GGA-PBE predicts that Mg2SSe [P4/mmm] (-1.5% uniaxial strain along [110]) (remark: without LO-TO splitting) has a highest phonon wavenumber at q = 0 (without LO–TO splitting) of 262 cm-1. PET-OMat-S+D3(BJ) (machine-learned potential) gives As₂Se₃ [C2/m, #12] (on the lattice of As2Te3) (remark: without LO-TO splitting) a highest phonon wavenumber at q = 0 (without LO–TO splitting) of 246 cm-1. vdW-DF-C09 gives BaSnO₂ [P4/nmm, #129] (remark: without LO-TO splitting) a highest phonon wavenumber at q = 0 (without LO–TO splitting) of 399 cm-1. GGA-PBE gives CdMgZn2Se4 [P-42m] (+1.6% biaxial strain in the (110) plane) (remark: without LO-TO splitting) a highest phonon wavenumber at q = 0 (without LO–TO splitting) of 275 cm-1. r²SCAN gives Ge₃S₂Te [P3̄m1, #164] (remark: without LO-TO splitting) a highest phonon wavenumber at q = 0 (without LO–TO splitting) of 243 cm-1. PBE+D3(BJ) predicts that ordered InTe₀.₅Se₀.₅ [R3m, #160] (remark: without LO-TO splitting) has a highest phonon wavenumber at q = 0 (without LO–TO splitting) of 210 cm-1. PET-OMat-S (machine-learned potential) predicts that Al₂NP [P3m1, #156] (+4.5% shear strain between [0001] and [1-100]) (remark: without LO-TO splitting) has a highest phonon wavenumber at q = 0 (without LO–TO splitting) of 625 cm-1. MACE-MPA-0 (machine-learned potential) predicts that rutile ZnF2 [P42/mnm] (remark: without LO-TO splitting) has a highest phonon wavenumber at q = 0 (without LO–TO splitting) of 475 cm-1. When it is measured, the highest zone-centre phonon is 522 cm⁻¹ (rutile, single crystal, B2g, Raman). PET-MAD-S 1.6 (machine-learned potential) gives ordered Ga₀.₅Al₀.₅N [R3m, #160] (+3% biaxial strain in the (0001) plane) (remark: without LO-TO splitting) a highest phonon wavenumber at q = 0 (without LO–TO splitting) of 709 cm-1. LDA predicts that SrAl4 [I4/mmm] (+1.6% biaxial strain in the (100) plane) (remark: without LO-TO splitting) has a highest phonon wavenumber at q = 0 (without LO–TO splitting) of 369 cm-1. MACE-MPA-0 (machine-learned potential) gives ordered W₀.₇₅Mo₀.₂₅Si₂ [P2/m, #10] (remark: without LO-TO splitting) a highest phonon wavenumber at q = 0 (without LO–TO splitting) of 399 cm-1. PET-OMAD-S (machine-learned potential) gives NbZrN2 [P-6m2] (remark: without LO-TO splitting) a highest phonon wavenumber at q = 0 (without LO–TO splitting) of 637 cm-1. rev-vdW-DF2 gives GaAlPSb [Pmm2] (remark: without LO-TO splitting) a highest phonon wavenumber at q = 0 (without LO–TO splitting) of 388 cm-1. GGA-PBE gives c-Si (remark: without LO-TO splitting) a highest phonon wavenumber at q = 0 (without LO–TO splitting) of 509 cm-1. Experimentally, it has a highest zone-centre phonon of 523 cm⁻¹ (298 K, Raman scattering). PBE+D3(BJ) gives ordered W₀.₇₅Mo₀.₂₅S₁.₇₅Se₀.₂₅ [P3m1, #156] (-1% biaxial strain in the (0001) plane) (remark: without LO-TO splitting) a highest phonon wavenumber at q = 0 (without LO–TO splitting) of 469 cm-1. GGA-PBEsol predicts that GaAl₂P₃ [P3m1, #156] (on the lattice of GaAl2As3) (remark: without LO-TO splitting) has a highest phonon wavenumber at q = 0 (without LO–TO splitting) of 386 cm-1. GGA-PBEsol gives NaCl-type ZrS (remark: without LO-TO splitting) a highest phonon wavenumber at q = 0 (without LO–TO splitting) of 261 cm-1. GGA-PBE predicts that CaGa2P2 [P63/mmc] (+0.8% biaxial strain in the (0001) plane) (remark: without LO-TO splitting) has a highest phonon wavenumber at q = 0 (without LO–TO splitting) of 310 cm-1. PBE+D3(BJ) gives ordered GaSe₀.₇₅S₀.₂₅ [P3m1, #156] (remark: without LO-TO splitting) a highest phonon wavenumber at q = 0 (without LO–TO splitting) of 332 cm-1. Measurements on GaSe0.75S0.25 (alloy, P-6m2) find a highest zone-centre phonon of 324.9 cm⁻¹ (300 K, Raman scattering). PBEsol+D3(BJ) predicts that NaCuSe [P4/nmm, #129] (+2.4% uniaxial strain along [110]) (remark: without LO-TO splitting) has a highest phonon wavenumber at q = 0 (without LO–TO splitting) of 224 cm-1. MACE-MPA-0 (machine-learned potential) predicts that WMoZn12 [R-3m] (remark: without LO-TO splitting) has a highest phonon wavenumber at q = 0 (without LO–TO splitting) of 264 cm-1. MACE-MPA-0 (machine-learned potential) predicts that PdZnAl [F4̄3m, #216] (remark: without LO-TO splitting) has a highest phonon wavenumber at q = 0 (without LO–TO splitting) of 224 cm-1. GGA-PBEsol gives ordered K₀.₅Li₀.₅TaO₃ [Pmm2, #25] (remark: without LO-TO splitting) a highest phonon wavenumber at q = 0 (without LO–TO splitting) of 862 cm-1. GGA-PBEsol gives a sheet of MoS2 (+1% biaxial strain in its plane) (remark: without LO-TO splitting) a highest phonon wavenumber at q = 0 (without LO–TO splitting) of 468 cm-1.